{"formula": "MgGa2Al", "sg": "P4/mmm", "xc": "r2SCAN", "volume [Å³/atom]": 17}
{"formula": "ordered ZnIn0.5Al0.5", "sg": "#166", "xc": "r2SCAN", "volume [Å³/atom]": 18}
{"formula": "ZrLa3K3S8", "sg": "#166", "xc": "r²SCAN+rVV10", "volume [Å³/atom]": 29}
{"formula": "Ca2Pt6Ge", "sg": "C2/m", "xc": "r2SCAN", "volume [Å³/atom]": 18}
{"formula": "PdRb4P2S8", "sg": "#2", "xc": "r²SCAN+rVV10", "volume [Å³/atom]": 27}
{"formula": "LaSrB12", "sg": "#225", "xc": "r2SCAN", "volume [Å³/atom]": 10}
{"formula": "Bi4CrTi10Sb", "sg": "#97", "xc": "r2SCAN", "volume [Å³/atom]": 19}
{"formula": "CrPb2NaCl8", "sg": "#10", "xc": "r²SCAN+U+rVV10", "volume [Å³/atom]": 27}
{"formula": "AlRuVTi", "sg": "#216", "xc": "r2SCAN", "volume [Å³/atom]": 14}
{"formula": "PtLa", "sg": "#62", "xc": "r2SCAN", "volume [Å³/atom]": 25}
{"formula": "Sn2InBa8", "sg": "#71", "xc": "r2SCAN", "volume [Å³/atom]": 44}
{"formula": "C6H9FO4", "sg": "#19", "experimental value": "volume = 8.98 Å³/atom (150 K, diffraction)", "xc": "r²SCAN+rVV10", "volume [Å³/atom]": 8}
{"formula": "La5Si2B8", "sg": "#127", "xc": "r2SCAN", "volume [Å³/atom]": 17}
{"formula": "Zr5NbC6", "sg": "C2/m", "xc": "r2SCAN", "volume [Å³/atom]": 13}
{"formula": "CrFe2Ge", "sg": "#139", "xc": "r2SCAN", "volume [Å³/atom]": 13}
{"formula": "NbPd5Pt6", "sg": "Immm", "xc": "r2SCAN", "volume [Å³/atom]": 15}